DFT results

Compound; Symmetry; System; Method; Remark; Result; expt.
copper arsenide Cu2As; P4/nmm, tetragonal; (0 0 1) surface, slab thickness = 11.9 Å; DFT (LDA); -; density of states within about 0.2 eV of the Fermi level 0.422 states/eV per atom; -
(1 1 0) intermetallic HfW surface; Pm-3m, cubic; slab thickness = 9.3 Å; DFT (LDA); -; density of states within about 0.2 eV of the Fermi level 1.353 states/eV per atom; -
ordered Ba0.5Sr0.5FI; Imma, orthorhombic; Ba_Sr (q = 0) center, supercell size: 24 atoms, reference: pure elements; DFT (LDA); doubtful: it includes the strain energy of another functional's geometry; formation energy -0.17 eV; -
(1 0 0) TiBrCl surface; P4/nmm, tetragonal; slab thickness = 9.2 Å; DFT-PBE; -; largest spin moment on one atom 1.470 μB; -
(1 1 0) zinc-blende GaSb surface; F-43m, cubic; slab thickness = 11.0 Å; DFT (LDA); -; ionization potential 4.74 eV; ionisation energy = 4.91 eV ((110) face)
orthorhombic perovskite BaTiO3; -; V_O (q = 0) center (next to 2 Ti), 30-atom supercell; DFT-PBEsol; doubtful; "net spin moment of the cell 0.215 μB; largest spin moment on one atom 0.040 μB"; -
cobalt nickel silicide CoNiSi4; P4/nmm, tetragonal; (1 0 0) surface, slab thickness = 7.5 Å; DFT-PBEsol; -; surface energy 1.74 J/m²; -
CrSBr; Pmmn, orthorhombic; freestanding sheet, 2-layer slab; DFT (LDA); -; net magnetic moment 1.00 μB per atom; -
PbGe3; P3m1; (11-20) surface, 10.5 Å film; DFT-PBEsol; -; surface energy 0.61 J/m²; -
SnGeSiN4; Pm, monoclinic; V_N (q = 0) center (site 4 of 8), 28-atom supercell; DFT-PBEsol; -; "mean outward shift of the defect site's first shell of neighbours -0.013 Å; largest shift of a host atom 0.097 Å"; -
intermetallic NaCu2; Fd-3m, cubic; Zr_Na center, 1 out of 8; r2SCAN+SOC; doubtful: it includes the strain energy of another functional's geometry; substitution energy -0.32 eV; -
lithium aluminum sulfide LiAlS2; R3m, rhombohedral; (11-20) surface, slab thickness = 9.5 Å; PBE+D4; doubtful: it includes the strain energy of another functional's geometry; surface energy 0.48 J/m²; -